compound  space group  case  functional  volume [Å³ per atom]  expt.
AuSn2  Fm-3m  -  PET-MAD-S 1.6 (machine-learned potential)  25.5  AuSn2 (Pbca): volume 23.72 Å³/atom (diffraction)
Hf3Mo3C2N4  P3m1  -  optB86b-vdW  11.1  -
CdZn$_3$O$_4$  Cm, monoclinic  (001) biaxial strain, ε = +3.6%  PBEsol  13.1  -
ScInAlN3  Imm2  -1% uniaxial strain along [100]  PET-OMat-S+D3(BJ) (machine-learned potential)  10.7  -
α-germanium monotelluride  R3m, rhombohedral  -  PET-OMAD-S (machine-learned potential)  26.1  GeTe (Fm-3m): volume 26.81 Å³/atom (diffraction)
monoclinic Nb$_6$C$_5$  -  +1.2% [100] uniaxial strain  PET-OMat-S (machine-learned potential)  12.5  unstrained Nb6C5 (C2/m): volume 12.00 Å³/atom (diffraction)
CaBe$_3$O$_4$  P$\bar{6}$2c, hexagonal  -  MACE-MPA-0 (machine-learned potential)  10.0  -
W$_4$SSe$_7$  P3m1, trigonal  -  PET-OMAD-S+D3(BJ) (machine-learned potential)  18.5  -
Ag4Cu5Sn2Sb  Cm  -4.5% biaxial strain in the (001) plane  r2SCAN  16.2  -
Cd$_4$HgSe$_2$Te$_3$  Imm2, orthorhombic  -  PET-OMAD-S (machine-learned potential)  31.8  -
Al$_4$P$_2$AsSb  Pmm2, orthorhombic  at 2 GPa  CHGNet 0.3.0+D3(BJ) (machine-learned potential)  21.8  -
wurtzite boron nitride  -  (0001) biaxial strain, ε = +0.75%  PET-OMAD-S (machine-learned potential)  6.0  unstrained BN (F-43m): volume 5.91 Å³/atom (diffraction)
HfMn$_4$Al$_8$  I4/mmm, tetragonal  -  PBE  14.2  -
SnZn$_3$S$_4$  Cmmm, orthorhombic  -  SevenNet-l3i5 (machine-learned potential)  18.5  -
Se$_5$O  C2, monoclinic  -  PBE+D3(BJ)  23.1  -
NbMo3N4  P63mc  at 5 GPa  PBEsol  9.8  -